Computed values

At the rMGGAC level, La2PtS in R-3m (on the lattice of La2PtSe) shows a density of states N(E) averaged over approximately E<sub>F</sub> ± 0.2 eV of 0.670 states/eV per atom and a mean Fermi velocity ⟨v<sub>F</sub>⟩ of 2.492 10⁵ m/s.

At the HSEsol level, AlB<sub>3</sub>GaN<sub>5</sub> in R3m, rhombohedral (biaxial ε<sub>∥</sub> = +0.75%, (0001) plane) shows a computed lowest direct band-gap energy E<sub>dir</sub> of 4.999 eV, a strain energy of 1.816 meV/atom and a ⟨σ<sub>∥</sub>⟩ (tension positive) of 4.964 GPa.

According to rVV10, AsCoO<sub>4</sub> in C2/m, monoclinic (biaxial ε<sub>∥</sub> = +1.2%, (100) plane) (remark: without LO-TO splitting) has a highest Γ-point phonon frequency of 612 cm⁻¹.

At the rev-vdW-DF2 level, ilmenite-type LiNbO<sub>3</sub> ([1-100]–[11-20] shear strain: +1.5%) shows a strain energy of 0.454 meV/atom and a shear stress of 0.865 GPa.

At the PET-OMat-S (machine-learned potential) level, NRe<sub>2</sub> in P6<sub>3</sub>/mmc, hexagonal shows a ΔH<sub>f</sub> of -0.03 eV/atom. Experiment gives NRe2 (phase not stated) a formation enthalpy of 4.1 kJ/mol (298 K).

According to evGW0@r2SCAN, KScTe<sub>2</sub> in R3m, rhombohedral has a computed bandgap of 2.58 eV.

At the HSE06 level, ordered In<sub>0.25</sub>Ga<sub>0.5</sub>Al<sub>0.25</sub>Sb in P-42m, tetragonal (biaxial ε<sub>∥</sub> = +1%, (001) plane) shows an atomic volume of 30.8 Å^3/atom.

At the SOGGA level, ordered PbS<sub>0.2</sub>Se<sub>0.6</sub>Te<sub>0.2</sub> in I4mm, tetragonal shows a ΔH<sub>f</sub> of -0.45 eV/atom.

According to HSE06, PbSe<sub>4</sub>Sr<sub>4</sub>Te in I4/m, tetragonal (remark: doubtful: it includes the strain energy of another functional's geometry) has a mixing energy relative to Sr<sub>4</sub>PbSe<sub>5</sub> and Sr<sub>4</sub>PbTe<sub>5</sub> in the I4/m structure of 5.633 meV/atom.

At the r²SCAN level, AsP<sub>2</sub>SeY<sub>4</sub> in P2/m, monoclinic shows an atomic volume of 23.6 Å^3/atom.

According to LDA, ordered Zr<sub>0.5</sub>Ti<sub>2.5</sub>ZnIn<sub>2</sub> in I4mm, tetragonal (remark: doubtful: it includes the strain energy of another functional's geometry) has a mixing energy relative to Zr<sub>3</sub>ZnIn<sub>2</sub> and Ti<sub>3</sub>ZnIn<sub>2</sub> in the P4/mmm structure of 6.262 meV/atom.

At the PET-OMAD-S (machine-learned potential) level, fluorite-type Al<sub>2</sub>Pt in Fm-3m, cubic shows an atomic volume of 17.1 Å^3/atom. In the lab, it shows a volume of 17.20 Å³/atom (diffraction).